At the vdW-DF-cx level, L12 YPt3 (Pm-3m) shows a lattice parameter along the a axis of 4.073 Å. As measured, YPt3 (Pm-3m) has a = 4.075 Å (ordered Cu3Au type). According to revTPSS, CsCl-type CuY has a lattice parameter along the a axis of 3.439 Å. Measurements on it find a = 3.476 Å.